Simulation summary

Within PET-MAD-S 1.6 (machine-learned potential), HfTi3Si4 (Pm) is found to have a volume of 15.4 A^3/atom.

As measured, unstrained PtSn (P63/mmc) has a volume of 19.78 Å³/atom (diffraction). Within PET-OMat-S (machine-learned potential), hexagonal PtSn (uniaxial strain ε = +1% along [11-20]) is found to have a volume of 20.9 A^3/atom.

As measured, WN (P-6m2) has a volume of 10.23 Å³/atom (diffraction). Within r2SCAN meta-GGA, δ-tungsten mononitride (P-6m2) is found to have a volume of 10.3 A^3/atom.

WMo3O8 (Pmm2) was studied in rev-vdW-DF2, where its volume equals 11.5 A^3/atom.